Formula  Symmetry  Case  Theory  Remark  Result  experiment
NaSbSe$_2$  R$\bar{3}$m  (11$\bar{2}$0)-plane biaxial strain: -1.5%  Hartree-Fock  -  elastic strain energy 3.191 meV/atom; avg. in-plane stress (+ = tension) -1.253 GPa  -
S$_3$Sb$_6$Se$_2$Te$_4$  Cm  under an applied pressure of 1.5 GPa  r²SCAN+D3(BJ)  -  V/N 27.8 Å³/atom  -
AuCu$_3$  I4/mmm  -  r²SCAN+D3(BJ)  -  V/N 12.8 Å³/atom  AuCu3 (Pm-3m): volume 13.08 Å³/atom (diffraction)
In3Au4Sn  Im-3m  -  revTPSS  doubtful: it includes the strain energy of another functional's geometry  formation enthalpy -0.08 eV/atom  -